Computed values

DFT (LDA) gives Hg3PI3 (space group Pm, no. 6) (on the lattice of Hg3AsI3) a directional harmonic mean hole mass ⟨1/m_h*⟩⁻¹ of 0.216 m_0.

DFT (r2SCAN) predicts that ScMnCl5 (space group C2/c, no. 15) (spins up-up-down-down) has a largest local magnetic moment (spin contribution) of 4.273 μ_B and an energy relative to the solution from a ferromagnetic initial guess of -0.896 meV per Mn atom.

DFT (PBEsol) predicts that Ca2CdO3 (space group P-3m1) has an electron effective mass m* of 0.37 m_0.

DFT (PBEsol) predicts that HgPbZnCdS4 (space group Cm, no. 8) has an atomic volume of 24.7 Å³/atom.

LAK gives ZrSn2S4Se2 (space group Cm, no. 8) a directional harmonic mean hole mass ⟨1/m_h*⟩⁻¹ of 0.485 m_0.

DFT (r2SCAN) gives YCoSi2 (space group Cmcm, no. 63) a near-Fermi-level density of states (DOS, window half-width ≈ 0.2 eV) of 0.449 states/eV per atom.

DFT (r2SCAN) gives SrAgAs (space group P-6m2, no. 187) a mass density of 5.908 g/cm³, a mean NN distance of 2.857 Å, a unit cell dimension a of 4.491 Å, a unit cell dimension c of 4.351 Å and an average nearest-neighbor distance at the 3-coordinate Ag site of 2.593 Å.

DFT (PBEsol) gives Cs4AuH3 (space group Pmm2, no. 25) a total-energy difference E − E(ordered Pmmm) of 0.000 meV per atom.

SevenNet-l3i5 (machine-learned potential) predicts that InAl4P4N (space group Imm2, no. 44) has a Debye temperature Θ_D from the average sound velocity of 444.8 K.

GFN1-xTB (tight binding) gives SbB4N5 (space group I-4, no. 82) (on the lattice of AlB4N5) a calculated energy band gap of 3.55 eV.

DFT (LDA) gives Se (selenium) (space group C2/m, no. 12) an atomic volume of 25.4 Å³/atom. Experimentally, Se (P21/c) has a volume of 29.81 Å³/atom (299 K, diffraction).

PET-OMat-S (machine-learned potential) predicts that CsRbCu2SbP (space group P-3m1, no. 164) has a lowest optical phonon frequency at Γ (imaginary shown as negative) of 19.14 cm^-1.